DFT results

tetragonal Nb₃Si₂ (niobium silicide) (P4/mbm) by r2SCAN => G 121 GPa, E-modulus 304 GPa
gamma-calcium orthogermanate by r²SCAN+U => cell volume per atom 14.4 Å³ per atom; vs observed: volume 14.46 Å³/atom (295 K, diffraction)
(111̄)-oriented monoclinic Ag1 Ca2 O6 Sb1 surface (P2₁/m) by r²SCAN+rVV10 (remark: may be polar) => γ_surf 1.38 J m⁻²
BaY2S4 (Pnma) by HSE06 => magnetic moment 0.00 μ_B/atom
rhombohedral In₇Te₁₀ (indium telluride) (R32), substitutional P on the Te site (P_{Te}) by r²SCAN+rVV10, against HSE06's band edges => donor ionization energy ΔED from the conduction band edge 0.51 eV, EA − EV 1.21 eV, depth ΔE of the deepest defect level from the closer of Ec and Ev 0.51 eV
rhombohedral Ni₂PtSn₄ intermetallic (R3̄m) by r²SCAN+rVV10 => mass density 9.90 g/cc, energy above the lowest-energy combination of other phases -2 meV atom⁻¹, cohesive energy 4.59 eV per atom, total density of states (TDOS) at EF 0.30 per eV per atom
triclinic Au₂SnF₈ (gold tin fluoride) (P1̄) by r²SCAN+rVV10 => cell volume per atom 14.2 Å³ per atom
Ba2RhAg (P63/mmc) by vdW-DF-cx => magnetic moment 0.00 μ_B/atom
HoCo4Ni (P-6m2), (10-11) surface by r2SCAN => γ_surf 2.13 J m⁻²
In3Te4 (R-3m) by r²SCAN+rVV10 => energy per unit area required to peel a layer from the bulk 18.3 meV Å⁻², non-dispersion part of the exfoliation energy 3.96 meV Å⁻²
hexagonal TiMoC₂ (titanium molybdenum carbide) (P6₃/mmc) by r2SCAN => ΔHf -0.63 eV per atom
monoclinic Ba₂Hf₃O₈ (barium hafnium oxide) (C2/m), (100)-oriented surface by r2SCAN => γ_surf 0.65 J m⁻²
La6Ir3Zn (P21/m), (20-1) surface by the study of a molecule's splitting in DFT (r²SCAN, on a path from the gas that only a learned potential relaxed) (remark: on (20−1)) => dissociative adsorption barrier of gas-phase H₂ (r2SCAN) 0 eV
Mg6CdZnO8 (P4/mmm) by r2SCAN => cell volume per atom 10.0 Å³ per atom
triclinic Zr₇N₈ (zirconium nitride) (P1̄) by RPBE => ΔE_ads(OH) at the RPBE level -1.18 eV, ΔE_ads(CO) at the RPBE level -0.66 eV, difference in adsorption energies ΔΔE_ads(OH − CO) at the RPBE level -0.52 eV
1T-PtS2 (P-3m1), (0001) surface by r²SCAN+D4 => E_vac − E_VBM 5.91 eV
monoclinic Sc4 Se1 Te4 (C2/m) by r²SCAN+rVV10 => mass density 5.44 g/cc, energy above the lowest-energy combination of other phases 34 meV atom⁻¹, cohesive energy 4.78 eV per atom, total density of states (TDOS) at EF 0.44 per eV per atom
Sc2MnFe3 (R-3m) by r2SCAN => ΔHf -0.08 eV per atom
beta-tellurium dioxide (Pbca) by r²SCAN+rVV10 => magnetic moment 0.00 μ_B/atom
YAgSnSb (P4/nmm) by r2SCAN => K0 66 GPa
cubic ordered Mg₀.₇₅Cd₀.₂₅Se (P4̄3m) by HSE06 => calculated VBM–CBM gap 2.98 eV
trigonal thulium oxysulfide (P3̄m1) by HSE06 (remark: 4f levels left out) => calculated smallest direct band-gap energy Eg,dir 4.25 eV, bandgap calculated with spin–orbit coupling (SOC) 4.08 eV
orthorhombic Cd2 S1 Se2 Zn1 (Cmc2₁), Cd self-interstitial (Cdᵢ) by r²SCAN+rVV10 => difference in total cell magnetic moment (with minus without one interstitial Cd atom) 0.00 Bohr magnetons
Y(CO3)2 (C2/c) by r2SCAN => cell volume per atom 10.9 Å³ per atom